First-principles data

r2SCAN+rVV10 run on fcc scandium finished: max. atomic moment = 0.63 μB, saturation magnetisation μ_0M_s = 0.42 T, magnitude of the spin polarization at the Fermi level = 41 %, lowest energy among non-FM spin configurations, referenced to FM = 7.2 meV per magnetic atom
DFT-r2SCAN run on orthorhombic potassium ruthenate [Pnma] finished: max. atomic moment = 0.79 μB, saturation magnetisation μ_0M_s = 0.00 T, lowest energy among non-FM spin configurations, referenced to FM = -5 meV per magnetic atom
DFT-r2SCAN run on tetragonal Mn12Ge5 [I4/m] finished: max. atomic moment = 3.74 μB, saturation magnetisation μ_0M_s = 0.00 T, magnitude of the spin polarization at the Fermi level = 0.00 %, lowest energy among non-FM spin configurations, referenced to FM = -92 meV per magnetic atom
r2SCAN+U run on tetragonal ordered CrHf0.875Zr0.125F6 [I4/mmm] (remark: the magnetic order is undecided) finished: max. atomic moment = 3.17 μB, saturation magnetisation μ_0M_s = 0.00 T, lowest energy among non-FM spin configurations, referenced to FM = -1 meV per magnetic atom
DFT-r2SCAN run on monoclinic Mn9Co8Al18As [C2/m] finished: max. atomic moment = 3.16 μB, saturation magnetisation μ_0M_s = 0.58 T, magnitude of the spin polarization at the Fermi level = 20 %, lowest energy among non-FM spin configurations, referenced to FM = 22 meV per magnetic atom
r2SCAN+rVV10 run on rhombohedral Sn24Ge7VTe32 [R3m] (remark: the magnetic order is undecided) finished: max. atomic moment = 2.67 μB, saturation magnetisation μ_0M_s = 0.02 T, lowest energy among non-FM spin configurations, referenced to FM = 1 meV per magnetic atom
DFT-r2SCAN run on triclinic BiPt2O4 [P-1] (remark: the magnetic order is undecided) finished: max. atomic moment = 0.20 μB, saturation magnetisation μ_0M_s = 0.00 T, magnitude of the spin polarization at the Fermi level = 0.00 %, lowest energy among non-FM spin configurations, referenced to FM = -1 meV per magnetic atom
r2SCAN0 run on monoclinic Y8OsSi7O28 [Cm] finished: max. atomic moment = 0.91 μB, saturation magnetisation μ_0M_s = 0.04 T
r2SCANh run on monoclinic NiAu8Sc7S16 [C2/m] finished: max. atomic moment = 1.10 μB, saturation magnetisation μ_0M_s = 0.02 T
DFT-r2SCAN run on triclinic Bi8Al7Cr(BO3)16 [P1] (remark: the magnetic order is undecided) finished: max. atomic moment = 2.29 μB, saturation magnetisation μ_0M_s = 0.03 T, lowest energy among non-FM spin configurations, referenced to FM = 0.0 meV per magnetic atom
DFT-r2SCAN run on La4Ag3Ga [P4/mmm] (remark: the magnetic order is undecided) finished: max. atomic moment = 0.06 μB, saturation magnetisation μ_0M_s = 0.02 T, magnitude of the spin polarization at the Fermi level = 11 %, lowest energy among non-FM spin configurations, referenced to FM = 3 meV per magnetic atom
DFT-r2SCAN run on rhombohedral Mg3MnNi8 [R3m] (remark: the magnetic order is undecided) finished: max. atomic moment = 4.04 μB, saturation magnetisation μ_0M_s = 0.57 T, magnitude of the spin polarization at the Fermi level = 51 %, lowest energy among non-FM spin configurations, referenced to FM = 2 meV per magnetic atom
DFT-r2SCAN run on MnRhBe2 [Fm-3m] finished: max. atomic moment = 3.31 μB, saturation magnetisation μ_0M_s = 0.92 T, magnitude of the spin polarization at the Fermi level = 48 %, lowest energy among non-FM spin configurations, referenced to FM = 49 meV per magnetic atom
DFT-r2SCAN run on monoclinic Mn6N [C2/m] finished: max. atomic moment = 3.29 μB, saturation magnetisation μ_0M_s = 0.00 T, magnitude of the spin polarization at the Fermi level = 0.00 %, lowest energy among non-FM spin configurations, referenced to FM = -206 meV per magnetic atom
r2SCAN+rVV10 run on monoclinic CuC6O4N6H4 [C2/m] finished: max. atomic moment = 0.65 μB, saturation magnetisation μ_0M_s = 0.00 T, lowest energy among non-FM spin configurations, referenced to FM = -18 meV per magnetic atom
r2SCAN+rVV10 run on trigonal manganese bismuth selenide (remark: the magnetic order is undecided) finished: max. atomic moment = 4.45 μB, saturation magnetisation μ_0M_s = 0.31 T, lowest energy among non-FM spin configurations, referenced to FM = -1 meV per magnetic atom; vs measured: Bi2MnSe4 (C2/m): ordered moment = 3.45 μB (single crystal, for Mn, 4.2 K, single-crystal neutron diffraction)
DFT-r2SCAN run on V4Al5 [Fmmm] finished: max. atomic moment = 1.49 μB, saturation magnetisation μ_0M_s = 0.00 T, magnitude of the spin polarization at the Fermi level = 0.00 %, lowest energy among non-FM spin configurations, referenced to FM = -56 meV per magnetic atom
DFT-r2SCAN run on Pr24Mg7Mo [P4/mmm] (remark: 4f moments left out) finished: max. atomic moment = 2.13 μB, saturation magnetisation μ_0M_s = 0.00 T, magnitude of the spin polarization at the Fermi level = 0.00 %, lowest energy among non-FM spin configurations, referenced to FM = -36 meV per magnetic atom
DFT-r2SCAN run on Y5Ir2Te2 [Cmce] (remark: the magnetic order is undecided) finished: max. atomic moment = 0.07 μB, saturation magnetisation μ_0M_s = 0.05 T, magnitude of the spin polarization at the Fermi level = 19 %
DFT-r2SCAN run on orthorhombic CaCo3Si2 [Imma] finished: max. atomic moment = 0.94 μB, saturation magnetisation μ_0M_s = 0.00 T, magnitude of the spin polarization at the Fermi level = 0.00 %, lowest energy among non-FM spin configurations, referenced to FM = -25 meV per magnetic atom
DFT-r2SCAN run on triclinic Gd3Sc2Al3O12 [P1] (remark: the magnetic order is undecided) finished: max. atomic moment = 6.85 μB, saturation magnetisation μ_0M_s = 0.38 T, lowest energy among non-FM spin configurations, referenced to FM = -2 meV per magnetic atom; vs measured: Gd3Sc2Al3O12 (Ia-3d): ordered moment = 6.77 μB (powder, for Gd, field-saturated magnetisation per Gd at 2 K)
r2SCAN+U run on orthorhombic Fe3(PO4)2(OH)3 [Pbcn] finished: max. atomic moment = 4.01 μB, saturation magnetisation μ_0M_s = 0.00 T, lowest energy among non-FM spin configurations, referenced to FM = -54 meV per magnetic atom
r2SCAN+U run on monoclinic SrLaFeSnO6 [Pc] finished: max. atomic moment = 4.01 μB, saturation magnetisation μ_0M_s = 0.00 T, lowest energy among non-FM spin configurations, referenced to FM = -25 meV per magnetic atom
DFT-r2SCAN run on tetragonal Ni5Pd3 [P4/mmm] (remark: the magnetic order is undecided) finished: max. atomic moment = 0.89 μB, saturation magnetisation μ_0M_s = 0.53 T, magnitude of the spin polarization at the Fermi level = 69 %, lowest energy among non-FM spin configurations, referenced to FM = 2 meV per magnetic atom
DFT-r2SCAN run on tetragonal HfFe31Pd32 [I4/mmm] finished: max. atomic moment = 3.30 μB, saturation magnetisation μ_0M_s = 1.42 T, magnitude of the spin polarization at the Fermi level = 57 %, lowest energy among non-FM spin configurations, referenced to FM = 22 meV per magnetic atom
DFT-r2SCAN run on tetragonal Ti2NbSi [P4_2/n] (remark: the magnetic order is undecided) finished: max. atomic moment = 0.26 μB, saturation magnetisation μ_0M_s = 0.00 T, magnitude of the spin polarization at the Fermi level = 0.00 %, lowest energy among non-FM spin configurations, referenced to FM = -1 meV per magnetic atom
DFT-r2SCAN run on cubic NpRh3 [Pm-3m] finished: max. atomic moment = 2.74 μB, saturation magnetisation μ_0M_s = 0.00 T, magnitude of the spin polarization at the Fermi level = 0.00 %, lowest energy among non-FM spin configurations, referenced to FM = -127 meV per magnetic atom
r2SCAN+U run on triclinic Ca8La8Co7MnNb8O48 [P1] finished: max. atomic moment = 4.16 μB, saturation magnetisation μ_0M_s = 0.02 T, lowest energy among non-FM spin configurations, referenced to FM = -6 meV per magnetic atom
DFT-r2SCAN run on hexagonal CoSn [P6_3/mmc] (remark: the magnetic order is undecided) finished: max. atomic moment = 1.35 μB, saturation magnetisation μ_0M_s = 0.00 T, magnitude of the spin polarization at the Fermi level = 0.00 %, lowest energy among non-FM spin configurations, referenced to FM = -3.3 meV per magnetic atom
r2SCAN+rVV10 run on tetragonal SrRhBi2 [P4/nmm] (remark: the magnetic order is undecided) finished: max. atomic moment = 0.35 μB, saturation magnetisation μ_0M_s = 0.04 T, magnitude of the spin polarization at the Fermi level = 9 %, lowest energy among non-FM spin configurations, referenced to FM = 0.4 meV per magnetic atom
DFT-r2SCAN run on rhombohedral CsEr6CI12 [R-3] (remark: 4f moments left out) finished: max. atomic moment = 0.19 μB, saturation magnetisation μ_0M_s = 0.00 T, lowest energy among non-FM spin configurations, referenced to FM = -6 meV per magnetic atom
DFT-r2SCAN run on tetragonal Y5Si4 [P4_12_12] (remark: the magnetic order is undecided) finished: max. atomic moment = 0.12 μB, saturation magnetisation μ_0M_s = 0.06 T, magnitude of the spin polarization at the Fermi level = 1 %, lowest energy among non-FM spin configurations, referenced to FM = 0.0 meV per magnetic atom